[r²SCAN+U] triclinic Hf2Mo2I5Cl9 in P1: calculated bandgap energy = 2.61 eV
[r²SCAN+rVV10] BaCr2As2 in I4/mmm: calculated bandgap energy = 0.00 eV [measured: band gap = 0 eV (a metal, no gap)]
[r²SCAN] FeZrF6 in Fm-3m: calculated bandgap energy = 0.84 eV
[HSE06 with spin-orbit coupling] orthorhombic Ba3SiTeS4 in Pnma: calculated bandgap energy = 3.17 eV
[PBE] cubic IrPTe in P213: calculated bandgap energy = 0.87 eV
[HSE06] trigonal potassium scandium tungstate in P-3m1: calculated bandgap energy = 5.81 eV
[HSE06 with spin-orbit coupling] tetragonal CaPbF4 in I41/amd: calculated bandgap energy = 5.68 eV
[r²SCAN] orthorhombic HfRhAl in Pnma: calculated bandgap energy = 0.00 eV
[r²SCAN+rVV10] trigonal CuScS2 in P3m1: calculated bandgap energy = 1.06 eV [measured: band gap = 2.05 eV (powder, diffuse reflection spectroscopy)]
[r²SCAN] tetragonal Sr4Fe3CrO8 in P4/mmm: calculated bandgap energy = 0.00 eV
[DD-r²SCANH with spin-orbit coupling] Cs2Mg(TeO3)2 in R-3m: calculated bandgap energy = 6.42 eV
[HSE06] CsMnSbSe3 in Cmc21: calculated bandgap energy = 1.21 eV
[r²SCAN] tetragonal TaBe2C2 in I4/mmm: calculated bandgap energy = 0.00 eV
[DD-r²SCANH] hexagonal sodium peroxide in P-62m: calculated bandgap energy = 6.83 eV
[r²SCAN+rVV10] trigonal LuAuTe2 in P3m1: calculated bandgap energy = 0.98 eV
[DD-RSH-CAM with spin-orbit coupling] tetragonal cesium periodate in I41/a: calculated bandgap energy = 8.00 eV
[HSE06] orthorhombic NdYO3 in Cmc21 (remark: 4f levels left out): calculated bandgap energy = 4.31 eV
[HSE06] LiCaN in Pnma: calculated bandgap energy = 2.40 eV
[HSE06] tetragonal Rb3Mg2Cl4F7 in I4/mmm: calculated bandgap energy = 4.24 eV
[HSE06] Rb2LiSb in Cmcm: calculated bandgap energy = 1.38 eV
[HSE06] orthorhombic indium oxyfluoride in Cmmm: calculated bandgap energy = 2.83 eV
[HSEsol] tetragonal CuGaBr4 in P-42c: calculated bandgap energy = 3.35 eV
[r²SCAN+D4] monoclinic C6H6O4N2S in Cc: calculated bandgap energy = 2.95 eV
[r²SCANh] Li2PtO3 in C2/m: calculated bandgap energy = 3.40 eV [measured: band gap = 2.3 eV (UV-visible reflectance)]
[HSE06] HgGaCl4 in P-1: calculated bandgap energy = 3.83 eV
[r²SCAN] DyBi2 in Cmce (remark: 4f levels left out): calculated bandgap energy = 0.00 eV
[r²SCAN] orthorhombic Lu6Ni2Ga in Immm: calculated bandgap energy = 0.00 eV
[DD-r²SCANH with spin-orbit coupling] monoclinic CuHgPS4 in Pc: calculated bandgap energy = 1.99 eV
[PBE] cubic Rb3NbSe4 in I-43m: calculated bandgap energy = 1.83 eV
[HSE06] hexagonal RbVI3 in P63/mmc: calculated bandgap energy = 3.66 eV
[PBE0] trigonal NaTl2InF6 in P-3m1: calculated bandgap energy = 6.18 eV
[r²SCAN] monoclinic CuCdMnSe6 in Pc: calculated bandgap energy = 0.39 eV